Computed values

According to DFT-r2SCAN, PdSbO4 (space group P21/c) has a largest site-resolved magnetic moment of 0.60 μB, a spontaneous magnetization of 0.00 T and an energy of the lowest non-ferromagnetic order relative to the ferromagnetic state of -5 meV per magnetic atom.

According to DFT-r2SCAN, Mn9CoAl10 (space group P4/m) has a largest site-resolved magnetic moment of 3.17 μB, a spontaneous magnetization of 0.06 T, a spin polarization ratio at the Fermi energy (absolute value) of 14 % and an energy of the lowest non-ferromagnetic order relative to the ferromagnetic state of -43 meV per magnetic atom.

According to DFT-r2SCAN, TaNi12CuZn2 (space group I4/mmm) has a largest site-resolved magnetic moment of 0.41 μB, a spontaneous magnetization of 0.27 T, a spin polarization ratio at the Fermi energy (absolute value) of 60 % and an energy of the lowest non-ferromagnetic order relative to the ferromagnetic state of 27 meV per magnetic atom.

According to DFT-r2SCAN, Co3Sn2 (space group Pnma) (remark: the magnetic order is undecided) has a largest site-resolved magnetic moment of 1.63 μB, a spontaneous magnetization of 0.64 T, a spin polarization ratio at the Fermi energy (absolute value) of 52 % and an energy of the lowest non-ferromagnetic order relative to the ferromagnetic state of 4 meV per magnetic atom.

At the DFT-r2SCAN level, Ta4Co2N (space group Fd-3m) shows a largest site-resolved magnetic moment of 1.34 μB, a spontaneous magnetization of 0.36 T, a spin polarization ratio at the Fermi energy (absolute value) of 59 % and an energy of the lowest non-ferromagnetic order relative to the ferromagnetic state of 35 meV per magnetic atom.

According to DFT-r2SCAN, GdGa2 (space group P6/mmm) has a largest site-resolved magnetic moment of 7.17 μB, a spontaneous magnetization of 0.00 T, a spin polarization ratio at the Fermi energy (absolute value) of 0.00 % and an energy of the lowest non-ferromagnetic order relative to the ferromagnetic state of -9 meV per magnetic atom.

At the DFT-r2SCAN level, Ti2Mo3N6 (space group P63/mcm) (remark: the magnetic order is undecided) shows a largest site-resolved magnetic moment of 0.20 μB, a spontaneous magnetization of 0.08 T, a spin polarization ratio at the Fermi energy (absolute value) of 24 % and an energy of the lowest non-ferromagnetic order relative to the ferromagnetic state of 1 meV per magnetic atom.

At the DFT-r2SCAN level, Rb3MnRh2Sn4O14 (space group P-1) (remark: the magnetic order is undecided) shows a largest site-resolved magnetic moment of 3.33 μB.

According to DFT-r2SCAN, ScMn6Sn6 (space group P6/mmm) (remark: the magnetic order is undecided) has a largest site-resolved magnetic moment of 3.57 μB, a spontaneous magnetization of 0.00 T, a spin polarization ratio at the Fermi energy (absolute value) of 0.00 % and an energy of the lowest non-ferromagnetic order relative to the ferromagnetic state of -3 meV per magnetic atom. Experimentally, ScMn6Sn6 (P6/mmm) has an ordered moment of 2.15 μB (powder, for Mn, 2 K, neutron diffraction).

At the DFT-r2SCAN level, Ba7Ru8O32 (space group P1) (remark: the magnetic order is undecided) shows a largest site-resolved magnetic moment of 0.79 μB, a spontaneous magnetization of 0.08 T, a spin polarization ratio at the Fermi energy (absolute value) of 84 % and an energy of the lowest non-ferromagnetic order relative to the ferromagnetic state of -1 meV per magnetic atom.

At the DFT-r2SCAN level, Sc3PdAl2 (space group Fd-3m) shows a largest site-resolved magnetic moment of 0.15 μB, a spontaneous magnetization of 0.08 T, a spin polarization ratio at the Fermi energy (absolute value) of 59 % and an energy of the lowest non-ferromagnetic order relative to the ferromagnetic state of 6 meV per magnetic atom.

According to DFT-r2SCAN, Sc6Al2N (space group Fm-3m) (remark: the magnetic order is undecided) has a largest site-resolved magnetic moment of 0.06 μB, a spontaneous magnetization of 0.06 T, a spin polarization ratio at the Fermi energy (absolute value) of 2 % and an energy of the lowest non-ferromagnetic order relative to the ferromagnetic state of 1 meV per magnetic atom.

According to DFT-r2SCAN, MoCr2C2 (space group Cmcm) has a largest site-resolved magnetic moment of 1.97 μB, a spontaneous magnetization of 0.00 T, a spin polarization ratio at the Fermi energy (absolute value) of 0.00 % and an energy of the lowest non-ferromagnetic order relative to the ferromagnetic state of -110 meV per magnetic atom.

According to DFT-r2SCAN, Ag3Ga2O6 (space group C2/m) (remark: the magnetic order is undecided) has a largest site-resolved magnetic moment of 0.28 μB, a spontaneous magnetization of 0.08 T, a spin polarization ratio at the Fermi energy (absolute value) of 40 % and an energy of the lowest non-ferromagnetic order relative to the ferromagnetic state of -0.2 meV per magnetic atom.

According to DFT-r2SCAN, Cr8Mn (space group I4/mmm) has a largest site-resolved magnetic moment of 3.43 μB, a spontaneous magnetization of 0.00 T, a spin polarization ratio at the Fermi energy (absolute value) of 0.00 % and an energy of the lowest non-ferromagnetic order relative to the ferromagnetic state of -272 meV per magnetic atom.

According to r²SCAN+U, Ni2Fe3RhO8 (space group C2/m) has a largest site-resolved magnetic moment of 3.95 μB, a spontaneous magnetization of 0.08 T and an energy of the lowest non-ferromagnetic order relative to the ferromagnetic state of -172 meV per magnetic atom.